Q: What does PET-MAD-S 1.6 (machine-learned potential) give for B1 AlAs?
A: The atomic volume is 18.3 Å³/atom.
As measured, AlAs (F-43m) has a volume of 22.67 Å³/atom (diffraction).

Task: estimate the PBEsol+D3 result for tetragonal InGa2P3 [I-4m2, #119] (+1.2% biaxial strain in the (001) plane).
Answer: theoretical minimum direct band gap 1.151 eV

Task: estimate the rVV10 result for monoclinic WF5 [C2/c, #15].
Answer: atomic volume 13.9 Å³/atom

Task: estimate the MACE-MPA-0 (machine-learned potential) result for monoclinic InGa2P2Sb [Cm, #8].
Answer: atomic volume 25.8 Å³/atom